Q: What does DD-r2SCANH give for SiH3F (space group P21/c) (+1.5% shear strain between [001] and [010])?
A: The calculated electronic band gap is 10.52 eV.

Q: What does PBEsol give for Mg$_2$InN (space group No. 166)?
A: The bulk modulus B is 65 GPa.

Q: What does SevenNet-l3i5 (machine-learned potential) give for Sr2ZrSnO6 (space group Pmm2)?
A: The heat of formation is -2.69 eV atom⁻¹.

Task: estimate the r2SCAN result for TaTiAl10 (space group R-3) (-0.5% biaxial strain in the (11-20) plane).
Answer: ε$_{zz}$ (z normal to the (11$\bar{2}$0) plane) 0.346 %

Task: estimate the rigid-ion Morse (force field) result for Mg2GeO4 (space group C2/m).
Answer: V/N 10.1 A^3/atom
When Mg2GeO4 (Fd-3m) is measured, the volume is 10.01 Å³/atom (diffraction).

Q: What does r2SCAN give for In$_4$SnC$_2$Te (space group No. 187)?
A: The heat of formation is 0.59 eV atom⁻¹.

Task: estimate the MS0 result for AgCu$_2$Al$_4$ (space group No. 65).
Answer: DOS within ~0.2 eV of E$_F$ 0.254 states/eV per atom

Task: estimate the M06-SX result for BaNiCl$_6$ (space group No. 166) (external pressure of 2 GPa).
Answer: calculated smallest direct gap 1.394 eV and median optical transition energy E$_{med}$ 3.548 eV